Computed values

Formula; Space group; System; lab value; Method; Remark; Cell volume per atom [Å³/atom]
trigonal ZrTa3Nb4N8; No. 156; at 3 gigapascals; -; GGA-PBE; -; 10.8
ScNbB4; P6/mmm; -; -; LAK; -; 9.7
trigonal ordered Cd0.875Zn0.125S; No. 156; (11-20) biaxial strain, ε = -0.8%; -; PET-OMat-S (machine-learned potential); -; 25.2
tetragonal ordered In0.6Ga0.4P; No. 119; uniaxially strained by +1.2% along [100]; -; LDA; -; 23.1
trigonal ordered GeS1.5Se0.5; No. 156; -; -; rev-vdW-DF2; -; 20.6
monoclinic HfNiSi4; No. 13; at 9 gigapascals; -; GGA-PBEsol; -; 13.2
rhombohedral Co2AgCu2; No. 166; (0001) biaxial strain, ε = +2.4%; -; PET-OMat-S (machine-learned potential); -; 13.1
tetragonal RhCuAl2; No. 123; -; -; PET-OMat-S (machine-learned potential); -; 13.4
hcp Hf; P63/mmc; -; volume 22.35 Å³/atom (diffraction); GGA-PBEsol; -; 21.5
trigonal Cd2In2O5; No. 164; at 4 gigapascals; -; rev-vdW-DF2; -; 12.9
wurtzite zinc oxide; No. 186; -; volume 11.90 Å³/atom (293 K, diffraction); LDA; -; 11.5
tetragonal ordered Cd0.2Zn0.8Se; No. 119; (100) biaxial strain, ε = -1%; -; Stillinger-Weber (force field); -; 23.4
orthorhombic ordered Ga0.5Al0.5Sb0.25P0.25As0.5; No. 39; (010) biaxial strain, ε = -4.5%; -; GFN1-xTB (tight binding); -; 22.3
hexagonal NdCo2Al9; No. 191; -; -; GGA-PBE; -; 17.2
triclinic ordered Be5Zn0.5Cd0.5O6; No. 1; (010) biaxial strain, ε = +2%; -; GGA-PBE; -; 8.3
tetragonal SrSnBr4; No. 129; -; -; rVV10; -; 31.8
tetragonal La2NiIn5Ga5; No. 119; -; -; PET-OMat-S (machine-learned potential); -; 23.9
MnSe; P63/mmc; +3.6% biaxial strain in the (11-20) plane; unstrained MnSe (P63mc): volume 24.70 Å³/atom (diffraction); MACE-MPA-0 (machine-learned potential); not the ground state; 20.9
paraelectric lithium niobate; -; at 4 gigapascals; LiNbO3 (R-3c) at ambient pressure: volume 10.29 Å³/atom (diffraction); SevenNet-0+D3(BJ) (machine-learned potential); -; 10.6
monoclinic ordered In0.6Ga0.4As0.4Sb0.6; No. 8; uniaxially strained by +1.5% along [100]; -; SevenNet-l3i5 (machine-learned potential); -; 31.2
cubic Mo4GaSe8; No. 216; (001) biaxial strain, ε = -1.6%; unstrained Mo4GaSe8 (F-43m): volume 20.26 Å³/atom (diffraction); PET-OMat-S (machine-learned potential); -; 20.4
NaAg4Sb2; R-3m; -; -; GGA-PBE; -; 23.3
spinel FeNi2S4; -; (110) biaxial strain, ε = -1.5%; unstrained FeNi2S4 (Fd-3m): volume 15.14 Å³/atom (diffraction); GGA-PBEsol; -; 13.9
Ru2CoPtSi8; R-3m; -; -; GGA-PBE; -; 14.9
Ba2SrTi3O9; P4mm; -; -; PET-OMat-S (machine-learned potential); -; 13.1
rhombohedral CoNi2Cu2; No. 160; (0001) biaxial strain, ε = -1%; -; GGA-PBEsol; -; 10.6
trigonal ordered Hg0.5Zn0.5S0.375Te0.625; No. 156; -; -; Stillinger-Weber (force field); -; 27.1
rhombohedral Mn4Co8AlSi3; No. 166; -; -; GGA-PBE; -; 11.2
Cu2InSb; Pmma; -; -; GGA-PBE; -; 19.5
rhombohedral Tl3AsS3; No. 160; (11-20) biaxial strain, ε = -1%; unstrained Tl3AsS3 (R3m): volume 26.41 Å³/atom (diffraction); PET-OMat-S (machine-learned potential); -; 28.9
In2GaAl2P5; Cm; -3% biaxial strain in the (010) plane; -; PET-OMat-S (machine-learned potential); -; 22.0
tetragonal MnCoPt6; No. 99; uniaxially strained by +0.5% along [100]; -; PET-OMat-S (machine-learned potential); -; 14.9